DFT results

YSc5AlN7 (space group Cm), C substituting for N (site 2 of 7), 1 in 14
functional: DD-r2SCANH
remark: doubtful: the run may have ended in a false, metastable or unconverged electronic or spin state
theoretical widest gap in the density of states around E_F: 0.236 eV
theoretical energy separation between the highest filled and lowest empty states: 0.000 eV
net μ_spin per cell: 0.499 μB
maximum local spin moment: 0.168 μB

BaCu2Te2 (space group Pnma)
functional: HSE06
theoretical widest gap in the density of states around E_F: 1.295 eV
theoretical energy separation between the highest filled and lowest empty states: 1.295 eV

Pb8S5SeTe2 (space group P2/m)
functional: DD-RSH-CAM
theoretical widest gap in the density of states around E_F: 0.396 eV
theoretical energy separation between the highest filled and lowest empty states: 0.396 eV

UB₂O₆, isolated sheet
functional: HISS
theoretical widest gap in the density of states around E_F: 6.273 eV
theoretical energy separation between the highest filled and lowest empty states: 6.273 eV

Cu₂CdSiS₂Te₂ (space group Fmm2, no. 42), Sb_{Te}, substitution level 1/8
functional: r2SCAN+SOC
theoretical widest gap in the density of states around E_F: 0.373 eV
theoretical energy separation between the highest filled and lowest empty states: 0.000 eV

K₄HClBr₂ (space group P2/m, no. 10), Cuᵢ⁰, 32 atoms per supercell
functional: HSE06
theoretical widest gap in the density of states around E_F: 1.870 eV
theoretical energy separation between the highest filled and lowest empty states: 1.870 eV
net μ_spin per cell: 1 μB
maximum local spin moment: 0.091 μB

ZnO (space group F-43m), Hf substituting for Zn, 1 in 16
functional: HSE06
remark: doubtful: the moment doesn't fit the electron count, so bands are partly filled on this k-mesh
theoretical widest gap in the density of states around E_F: 1.747 eV
theoretical energy separation between the highest filled and lowest empty states: 0.000 eV
net μ_spin per cell: 1.25 μB
maximum local spin moment: 0.028 μB
expt.: undoped ZnO (zinc blende, F-43m): band gap 3.27 eV

K2SrSnCl6 (space group R3)
functional: r2SCAN
theoretical widest gap in the density of states around E_F: 4.156 eV
theoretical energy separation between the highest filled and lowest empty states: 4.156 eV

CaAg₂GeF₈ (space group Cmmm, no. 65), V_{F}⁰ (3-fold site), 24 atoms per supercell
functional: DD-RSH-CAM
theoretical widest gap in the density of states around E_F: 3.322 eV
theoretical energy separation between the highest filled and lowest empty states: 2.810 eV
net μ_spin per cell: 1 μB
maximum local spin moment: 0.096 μB

Sr₄RuGaO₈ (space group Cmmm, no. 65)
functional: HISS
remark: not the ground state
theoretical widest gap in the density of states around E_F: 3.270 eV
theoretical energy separation between the highest filled and lowest empty states: 3.270 eV
maximum local spin moment: 1.884 μB

3R-CuAlO₂, Be_{Al}, substitution level 1/7
functional: PBEsol
theoretical widest gap in the density of states around E_F: 2.098 eV
theoretical energy separation between the highest filled and lowest empty states: 0.000 eV

ThNAt (space group P4/nmm, no. 129), C_{N}, substitution level 1/8
functional: HSE06+D3(BJ)
theoretical widest gap in the density of states around E_F: 2.515 eV
theoretical energy separation between the highest filled and lowest empty states: 0.000 eV
net μ_spin per cell: 1 μB
maximum local spin moment: 0.493 μB

ZnSiO₃ (space group Ibam, no. 72)
functional: DD-r2SCANH
theoretical widest gap in the density of states around E_F: 7.738 eV
theoretical energy separation between the highest filled and lowest empty states: 7.738 eV

BeZn8Te9 (space group Cm), middle pair
functional: HISS
theoretical widest gap in the density of states around E_F: 2.779 eV
theoretical energy separation between the highest filled and lowest empty states: 2.779 eV

BaAlBO₃F₂ (space group P6̄2c, no. 190)
functional: optPBE-vdW
theoretical widest gap in the density of states around E_F: 6.442 eV
theoretical energy separation between the highest filled and lowest empty states: 6.442 eV
expt.: optical gap 7.52 eV (UV absorption edge)

In₃GaAl₂N₆ (space group R3, no. 146)
functional: HSE06
theoretical widest gap in the density of states around E_F: 1.967 eV
theoretical energy separation between the highest filled and lowest empty states: 1.967 eV

orthorhombic perovskite ScAlO₃, Li_{Al}, substitution level 1/8
functional: DD-RSH-CAM
theoretical widest gap in the density of states around E_F: 5.633 eV
net μ_spin per cell: 2 μB
maximum local spin moment: 0.672 μB

α-Cu₃V₂O₈ (space group P1̄, no. 2), Al_{Cu} (4-fold site), substitution level 1/6
functional: HSE06
remark: doubtful: a hybrid seldom loses a moment, so this one has probably kept a false state from its start
theoretical widest gap in the density of states around E_F: 2.062 eV
theoretical energy separation between the highest filled and lowest empty states: 0.438 eV
net μ_spin per cell: 0.000 μB
maximum local spin moment: 0.754 μB
expt.: undoped Cu3V2O8 (P-1): band gap 2.18 eV (powder, diffuse reflectance)

Pb₆S₅Te (space group C2/m, no. 12), V_{Pb}⁰ (site 1 of 2), 36 atoms per supercell
functional: HSE06
theoretical widest gap in the density of states around E_F: 1.126 eV
theoretical energy separation between the highest filled and lowest empty states: 0.000 eV

BiNbO₄ (space group I4₁/a, no. 88), V_{O}⁰, 24 atoms per supercell
functional: TM
theoretical widest gap in the density of states around E_F: 1.399 eV
theoretical energy separation between the highest filled and lowest empty states: 1.399 eV
expt.: undoped BiNbO4 (phase not stated): band gap 2.6 eV

SrSeO₃ (space group Pnma, no. 62), Sb_{Se}, 12.5% Sb substitution
functional: WC
theoretical widest gap in the density of states around E_F: 2.627 eV
theoretical energy separation between the highest filled and lowest empty states: 0.140 eV

cubic GaAs, Sb_{Ga}, 6.25% Sb substitution
functional: PBE0
remark: doubtful
theoretical widest gap in the density of states around E_F: 0.701 eV
expt.: undoped GaAs (F-43m): band gap 1.4 eV (300 K)

PtBr2I2 (space group Cmmm), Se substituting for I, 1 in 10
functional: HSE06+D3
theoretical widest gap in the density of states around E_F: 1.175 eV
theoretical energy separation between the highest filled and lowest empty states: 1.175 eV
net μ_spin per cell: 1 μB
maximum local spin moment: 0.569 μB

CdO (space group Pmmn, no. 59), V_{O}⁰ (site 1 of 2), 24 atoms per supercell
functional: GW (G0W0 from r2SCAN)
remark: doubtful: the k-mesh, or the interpolation on it, may be too coarse
theoretical widest gap in the density of states around E_F: 0.932 eV
theoretical energy separation between the highest filled and lowest empty states: 0.932 eV
expt.: undoped CdO (phase not stated): band gap 0.84 eV (100 K, indirect, thermoreflectance)

LiMgFeO₃ (space group C2, no. 5), Sn_{Fe}, substitution level 1/8
functional: r2SCAN-L
theoretical widest gap in the density of states around E_F: 0.735 eV

wolframite-type GaTaO₄, H_{O} (next to 2 Ga and 1 Ta), substitution level 1/16
functional: PBEsol
theoretical widest gap in the density of states around E_F: 2.983 eV
theoretical energy separation between the highest filled and lowest empty states: 0.092 eV
expt.: undoped GaTaO4 (P2/c): band gap 4.61 eV (powder, diffuse reflectance)

Cd₄Zn₂S₃Te₃ (space group P3m1, no. 156), Oᵢ⁰, 36 atoms per supercell
functional: HSE06
theoretical widest gap in the density of states around E_F: 1.393 eV
theoretical energy separation between the highest filled and lowest empty states: 1.393 eV

Mg₂HgS₃ (space group Fdd2, no. 43), Sb_{Hg}, substitution level 1/4
functional: HSE06
theoretical widest gap in the density of states around E_F: 1.306 eV
theoretical energy separation between the highest filled and lowest empty states: 1.306 eV
net μ_spin per cell: 1 μB
maximum local spin moment: 0.487 μB

Sc₄In₃AlN₈ (space group R3m, no. 160)
functional: DD-r2SCANH
theoretical widest gap in the density of states around E_F: 2.226 eV
theoretical energy separation between the highest filled and lowest empty states: 2.226 eV

RbKAuP (space group Amm2, no. 38), V_{Au}⁰, 32 atoms per supercell
functional: HSE06
theoretical widest gap in the density of states around E_F: 0.847 eV
theoretical energy separation between the highest filled and lowest empty states: 0.191 eV
net μ_spin per cell: 1 μB
maximum local spin moment: 0.292 μB

Sc2HfSiO7 (space group Cm)
functional: TM
theoretical widest gap in the density of states around E_F: 4.665 eV
theoretical energy separation between the highest filled and lowest empty states: 4.665 eV

chalcopyrite ZnSiAs₂ (space group I4̄2d, no. 122), Pb_{Zn}, substitution level 1/10
functional: PBEsol
theoretical widest gap in the density of states around E_F: 0.489 eV
theoretical energy separation between the highest filled and lowest empty states: 0.307 eV
expt.: undoped ZnSiAs2 (chalcopyrite, I-42d): band gap 1.7 eV (300 K, direct)